Computed values

AlVSe$_{4}$ (P2/m), 2D form, number of layers: 2 by LDA (VWN) (remark: doubtful) => average DOS within approximately ±0.2 eV of the Fermi level 0.392 states/eV per atom
Al$_{2}$AsP (P$\bar{4}$m2), neutral missing P atom (v$_\text{P}$), 32-site supercell, all Δμ = 0 relative to the elemental phases by PBE => ΔE$_{f}$ 4.31 eV
YCl (R$\bar{3}$m), 2D form, number of layers: 2 by LDA => vacuum work function 5.03 eV
PtCu$_{4}$ (R$\bar{3}$m), (10$\bar{1}$1) slab, 9.1 Å thick film by PBEsol => specific surface energy 1.91 J m⁻²
FeSbO$_{4}$ (Cmmm), neutral missing Fe atom (v$_\text{Fe}$), 24 atoms per supercell by r²SCAN => M$_{tot}$ per cell 3.926 μ_B, maximum site-projected spin moment 2.669 μ_B
Ta$_{2}$VC$_{3}$ (Immm), (001) slab, 4.6 Å thick film by r²SCAN => vacuum work function 4.14 eV
HfZrTi2O8 (Pmm2), neutral Zr interstitial, 24-atom cell by HSE06 => calculated largest spacing between adjacent energy levels near the Fermi level 2.684 eV, calculated ε(lowest unoccupied) − ε(highest occupied) 0.000 eV
PbBr$_{2}$ (Cmce), 2D form, number of layers: 1 by rev-vdW-DF2 => calculated min. direct gap 3.151 eV [expt.: bulk PbBr2 (Pnma): band gap 4.1 eV (8 K, two-photon excitation spectroscopy)]